Simulation summary

We ran DFT-r2SCAN on Fe$_{2}$Al$_{2}$Si$_{3}$ (space group #7) and found that its V/N is 13 Å³/atom.
We ran r2SCAN+rVV10 on Bi$_{3}$NbO$_{3}$ (space group #4) (no spin) and found that its V/N is 22 Å³/atom.
When La$_{3}$Zr$_{5}$Ta$_{2}$ (space group #123) is calculated with DFT-r2SCAN, the V/N is 26 Å³/atom.
When BaPt$_{2}$O$_{5}$ (space group #15) is calculated with DFT-r2SCAN, the V/N is 16 Å³/atom.
Experiment gives Cu2Sb (P4/nmm) a volume of 16.28 Å³/atom (diffraction). When dicopper antimonide (space group #129) is calculated with DFT-r2SCAN, the V/N is 16 Å³/atom.
When Ru$_{2}$O$_{2}$(SO$_{4}$) (space group #62) is calculated with r2SCAN+rVV10, the V/N is 11 Å³/atom.
When Mn$_{4}$Fe$_{6}$O$_{15}$ (space group #15) is calculated with r2SCAN+U, the V/N is 10 Å³/atom.
When Cs$_{3}$NaAu$_{2}$Bi$_{2}$ (space group #12) is calculated with HSEsol, the V/N is 39 Å³/atom.
When Li$_{2}$MgFeO$_{4}$ (space group #20) is calculated with r2SCAN+U, the V/N is 9 Å³/atom.
When YPtAuZn (space group F-43m) is calculated with r2SCAN+rVV10, the V/N is 18 Å³/atom.
We ran DFT-r2SCAN on Fe$_{3}$Co$_{3}$N$_{2}$ (space group #150) and found that its V/N is 10 Å³/atom.
Measurements on V2O5 (Pmmn) find a volume of 12.91 Å³/atom (diffraction). When vanadium pentoxide (space group #62) is calculated with r2SCAN+U+rVV10, the V/N is 12 Å³/atom.
We ran r2SCAN+rVV10 on FeCN3H6S2 (space group P-1) and found that its V/N is 12 Å³/atom.
When Cs$_{2}$K$_{2}$LiInSn$_{3}$ (space group #9) is calculated with DFT-r2SCAN, the V/N is 41 Å³/atom.
We ran DFT-r2SCAN on La$_{2}$YGaO$_{6}$ (space group #14) and found that its V/N is 14 Å³/atom.
When WS4 (space group P-1) is calculated with r2SCAN+rVV10, the V/N is 20 Å³/atom.